DFT results

formula; space group; case; lab value; method; remark; result
Sc2TiCo3; No. 10; -; -; GGA-PBEsol; -; net magnetic moment 0.17 μB/atom
ordered CdS0.25Se0.25Te0.5; No. 121; -; -; Stillinger-Weber (force field); -; volume 29.9 Å³/atom
MgNb2O6; No. 12; -; -; MACE-MPA-0 (machine-learned potential); -; elastic Debye temperature 446.8 K
BiInS3; P21/m; -; -; GGA-PBEsol; -; formation energy -0.49 eV/atom
Ni2CuAl3; No. 164; -; -; mBEEF; -; formation energy -0.64 eV/atom
ZrTi2CuCd2; No. 139; -; -; MACE-MPA-0 (machine-learned potential); -; volume 18.3 Å³/atom
Li3BiS4; I-42m; -; -; r2SCAN+SOC; -; volume 22.4 Å³/atom
BiCrO3; No. 167; -; -; GGA-PBEsol; not the ground state; formation energy -1.58 eV/atom
FeTe5; No. 12; -; -; r²SCAN; doubtful; "density of states within about 0.4 eV of the Fermi level 0.426 states/eV per atom; highest zone-centre vibration of the computed cell 187.9 cm⁻¹; largest spin moment on one atom 3.201 μB"
RhAsTe; No. 29; -; -; r²SCAN; without LO-TO splitting; highest zone-center phonon frequency 256 cm-1
CaTeO4; P2/c; -; -; AM05; -; theoretical smallest direct gap 1.950 eV
Zn3GeN; No. 221; -; -; r²SCAN; -; formation energy 0.38 eV/atom
BeZnSi2SbP3; P1; -; -; GGA-PBEsol; doubtful; "mean electronic relative permittivity 12.07; long-wavelength refractive index (mean over directions) 3.474"
ordered Cd0.75Zn0.25Te; No. 160; -; -; GGA-PBEsol; -; formation energy -0.37 eV/atom
L12-ordered Au3Cu; -; -; -; PET-OMAD-S (machine-learned potential); without LO-TO splitting; highest zone-center phonon frequency 163 cm-1
LaGaOSe2; No. 39; -; -; GGA-PBEsol; -; volume 21.0 Å³/atom
BeHg2ZnTe4; No. 160; -; -; GGA-PBEsol; -; lowest optical phonon at the zone centre (negative if imaginary) 18.20 cm⁻¹
MgTa2O6; No. 12; -; MgTa2O6 (P42/mnm): band gap 4.28 eV (absorption edge in optical transmission); ωB97X; -; theoretical band gap 11.46 eV
C5Bi4; R3c; -; -; PBEsol+D3(BJ); doubtful: it relaxed to a cell whose proportions differ from the given one's by over 8%; volume 17.2 Å³/atom
Au3CuCl4; No. 121; -; -; GGA-PBEsol; -; lowest optical phonon at the zone centre (negative if imaginary) -68.88 cm⁻¹
MgZn3S2Te2; C2; -1.6% uniaxial strain along [100]; -; HSE; -; lowest optical phonon at the zone centre (negative if imaginary) 69.15 cm⁻¹
CaAg3Ga2; Cmmm; +1% biaxial strain in the (001) plane; -; r²SCAN; -; "longest distance from Ag to its first shell of neighbours 3.496 Å; strain normal to the (001) plane -0.665 %"
Sn3Si4Ge2C3; No. 8; -; -; HSE; -; energy of mixing from SnGe2C and SnSi2C in the R3m structure 38.03 meV/atom
Zr2NTe; No. 194; -; -; LDA; -; formation energy -1.48 eV/atom